LiH3As2O7 (C2/m); the RPA on the volume (on r2SCAN's orbitals); RPA atomic volume: 10.23 Å^3/atom
rhombohedral Zr₃Co₈Cu (R3m, no. 160); the RPA on the volume (on r2SCAN's orbitals); RPA atomic volume: 13.50 Å^3/atom
MgAgBi (F-43m); the RPA on the volume (on r2SCAN's orbitals); RPA atomic volume: 24.28 Å^3/atom
monoclinic Sc₂GeTe₄ (C2/m, no. 12); the RPA on the volume (on r2SCAN's orbitals); RPA atomic volume: 29.40 Å^3/atom
cubic LiMgNiIn (F4̄3m, no. 216); the RPA on the volume (on r2SCAN's orbitals); RPA atomic volume: 15.69 Å^3/atom
trigonal SrAg₃Sb₂ (P3̄m1, no. 164); the RPA on the volume (on r2SCAN's orbitals); RPA atomic volume: 24.25 Å^3/atom
GaTh5Se4 (I4/m); the RPA on the volume (on r2SCAN's orbitals); RPA atomic volume: 26.37 Å^3/atom
CuTaO3 (C2/m); the RPA on the volume (on r2SCAN's orbitals); RPA atomic volume: 13.73 Å^3/atom
orthorhombic Na₂MgCl₄ (Pbam, no. 55); the RPA on the volume (on PBEsol's orbitals); RPA atomic volume: 21.87 Å^3/atom
triclinic Li₇TaO₆ (P1, no. 1); the RPA on the volume (on r2SCAN's orbitals); RPA atomic volume: 8.92 Å^3/atom
orthorhombic Ag₂SnTeS₂ (Cmc2₁, no. 36); the RPA on the volume (on r2SCAN's orbitals); RPA atomic volume: 27.05 Å^3/atom
tetragonal Th₅PSe₄ (I4/mmm, no. 139); the RPA on the volume (on r2SCAN's orbitals); RPA atomic volume: 25.57 Å^3/atom
Ni2B (I4/mcm); the RPA on the volume (on r2SCAN's orbitals); RPA atomic volume: 8.81 Å^3/atom [measured: volume 8.82 Å³/atom (diffraction)]
TlSe-type TlInS₂; the RPA on the volume (on r2SCAN's orbitals); RPA atomic volume: 25.27 Å^3/atom [measured: TlInS2 (P63/mmc): volume 23.43 Å³/atom (diffraction)]
orthorhombic Ta₅B₆ (Cmmm, no. 65); the RPA on the volume (on r2SCAN's orbitals); RPA atomic volume: 10.60 Å^3/atom [measured: volume 10.61 Å³/atom (diffraction)]
ilmenite NaSbO3 (R-3); the RPA on the volume (on PBEsol's orbitals); RPA atomic volume: 12.98 Å^3/atom [measured: volume 12.92 Å³/atom (diffraction)]
Li2SrSnSe4 (I-42m); the RPA on the volume (on r2SCAN's orbitals); RPA atomic volume: 25.06 Å^3/atom
KNaLaNbO5 (P4/nmm); the RPA on the volume (on PBEsol's orbitals); RPA atomic volume: 15.42 Å^3/atom [measured: volume 15.55 Å³/atom (diffraction)]
trigonal Mg₃O(OH)₄ (P3̄m1, no. 164); the RPA on the volume (on r2SCAN's orbitals); RPA atomic volume: 8.35 Å^3/atom
rocksalt BaSe; the RPA on the volume (on r2SCAN's orbitals); RPA atomic volume: 36.01 Å^3/atom [measured: volume 35.94 Å³/atom (diffraction)]
NaLaO2 (I41/amd); the RPA on the volume (on PBEsol's orbitals); RPA atomic volume: 16.44 Å^3/atom
ThBN (Cmcm); the RPA on the volume (on r2SCAN's orbitals); RPA atomic volume: 13.36 Å^3/atom
Th4Ge3Se (I4/mmm); the RPA on the volume (on r2SCAN's orbitals); RPA atomic volume: 27.12 Å^3/atom
orthorhombic NaPd₃H₂ (Cmmm, no. 65); the RPA on the volume (on PBEsol's orbitals); RPA atomic volume: 11.28 Å^3/atom